First-principles data

Calculations on trigonal PbGe7 in P3m1 with GGA-PBEsol yield an enthalpy of formation of 0.1 eV/atom.
With PET-OMat-S (machine-learned potential), we obtain for hexagonal TaSnS2 in P63/mmc an enthalpy of formation of -0.9 eV/atom.
With GGA-PBEsol, we obtain for a sheet of NiZnPCl (remark: doubtful: it includes the strain energy of another functional's geometry) an enthalpy of formation of 0.0 eV/atom.
Calculations on cubic Si3N4 with GGA-PBEsol yield an enthalpy of formation of -1.2 eV/atom. In experiments on it, the formation enthalpy is -776 kJ/mol, or -1.149 eV/atom (powder, oxide melt drop solution calorimetry).
With SevenNet-0 (machine-learned potential), we obtain for tetragonal Ba2TiRuO6 in P4/mmm an enthalpy of formation of -2.5 eV/atom.
With GGA-PBE, we obtain for hexagonal Mn2CoAuGe2 in P-6m2 (remark: not the ground state; doubtful: it includes the strain energy of another functional's geometry) an enthalpy of formation of 0.1 eV/atom.
With PBE+U, we obtain for orthorhombic Ag4Fe2O5 in Fddd an enthalpy of formation of -0.8 eV/atom.
With r2SCAN+rVV10, we obtain for trigonal ScInCS in P3m1 an enthalpy of formation of -0.5 eV/atom.
With GGA-PBE, we obtain for monoclinic GeSi3O8 in C2 an enthalpy of formation of -2.4 eV/atom.
With GGA-PBEsol, we obtain for hexagonal Pd4SiGe in P-6m2 an enthalpy of formation of -0.5 eV/atom.
With PBE+U, we obtain for orthorhombic GdDy2NbO7 in Cmcm an enthalpy of formation of -3.7 eV/atom.
With SCAN, we obtain for hexagonal Ni3Fe in P-6m2 (remark: doubtful: it includes the strain energy of another functional's geometry) an enthalpy of formation of 0.0 eV/atom.
With PET-OMat-S (machine-learned potential), we obtain for monoclinic Zn5HgSTe5 in Cm an enthalpy of formation of -0.4 eV/atom.
Calculations on rhombohedral Zn4TeSe3 in R3m with optB88-vdW yield an enthalpy of formation of -0.6 eV/atom.
With GGA-PBEsol, we obtain for VS2 in Pa-3 an enthalpy of formation of -0.7 eV/atom.
Calculations on RhTi5Al6 in P4/mmm with GGA-PBEsol yield an enthalpy of formation of -0.5 eV/atom.
With MACE-MPA-0 (machine-learned potential), we obtain for trigonal TiSnS3Se in P3m1 (remark: doubtful: it includes the strain energy of another functional's geometry) an enthalpy of formation of -0.7 eV/atom.
With revPBE, we obtain for rhombohedral Ba3Mn2O8 in R-3m (remark: doubtful: it includes the strain energy of another functional's geometry) an enthalpy of formation of -2.1 eV/atom.
Calculations on rhombohedral Li5Sb in R32 with GGA-PBE yield an enthalpy of formation of -0.3 eV/atom.
Calculations on rhombohedral In3Al2AsSb4 in R3m with GGA-PBEsol yield an enthalpy of formation of -0.1 eV/atom.
Calculations on orthorhombic TaTi7Si8 in Pmmm with GGA-PBEsol yield an enthalpy of formation of -0.6 eV/atom.
With LAK, we obtain for orthorhombic MgSn2O5 in Cmcm an enthalpy of formation of -2.2 eV/atom.
With PET-OMat-S (machine-learned potential), we obtain for orthorhombic IrNiSi2 in Pmm2 an enthalpy of formation of -0.5 eV/atom.
Calculations on GeSiO4 in C2 with GGA-PBE yield an enthalpy of formation of -2.1 eV/atom.